Simulation summary

At the r2SCAN level, Er2FeGa8 (P4/mmm) shows an energy of formation of -0.44 eV per atom.
At the r2SCAN level, Tb2FeCo2 (Immm) shows an energy of formation of -0.10 eV per atom.
At the r2SCAN+rVV10 level, RhMo7Se16 (P1) shows an energy of formation of -0.63 eV per atom.
According to r2SCAN, FeCo14Ga (Cmmm) has an energy of formation of -0.05 eV per atom.
According to PBEsol, Y2ZrN3 (P-3m1) has an energy of formation of -1.90 eV per atom.
According to r2SCAN, lanthanum copper oxyselenide (P4/nmm) has an energy of formation of -2.22 eV per atom.
At the r2SCAN+rVV10 level, strontium monoaluminate (P21) shows an energy of formation of -3.36 eV per atom. Measurements on it find a formation enthalpy of -2325 kJ/mol (298 K, Barin's thermochemical tables).
According to r2SCANh, CaAg2Se2 (P-3m1) has an energy of formation of -1.04 eV per atom.
At the r2SCAN level, PdSi7O16 (C2) shows an energy of formation of -2.54 eV per atom.
At the HSE06 level, LiYSiO4 (P21/c) shows an energy of formation of -3.15 eV per atom.
At the r2SCAN level, Nb2C (Pnma) shows an energy of formation of -0.59 eV per atom. In experiments on Nb2C (phase not stated), the formation enthalpy is -45.4 kcal/mol, or -0.656 eV/atom (298 K).
According to HSE06, GdY3Fe4O12 (Pm) has an energy of formation of -2.75 eV per atom.
According to r2SCAN+D4, NdTe5 (Pnma) has an energy of formation of -0.71 eV per atom.
At the r2SCAN level, CuZn2GaS4 (I-4) shows an energy of formation of -0.84 eV per atom.
At the r2SCAN level, Fe5Pd7 (C2/m) shows an energy of formation of -0.11 eV per atom.
According to r2SCAN, Nb3Mo13 (Pm-3m) has an energy of formation of -0.07 eV per atom.
According to PBEsol, CdGa7Al8Sb16 (P1) has an energy of formation of -0.10 eV per atom.
At the r2SCAN level, CeNiIn (P-62m) shows an energy of formation of -0.48 eV per atom.
According to r2SCAN, La3AuN (Pnma) has an energy of formation of -1.03 eV per atom.
According to r2SCAN, Co8Al (I4/mmm) has an energy of formation of -0.07 eV per atom.
According to r2SCAN+rVV10, CaSn2P2 (P63/mmc) has an energy of formation of -0.55 eV per atom.
At the r2SCAN level, Ba12FeRu3O28 (P1) shows an energy of formation of -2.00 eV per atom.
According to r2SCAN+rVV10, AlTeI (Pnnm) has an energy of formation of -0.64 eV per atom.
According to PBEsol, Cs2Th3Te6 (C2/m) has an energy of formation of -1.16 eV per atom.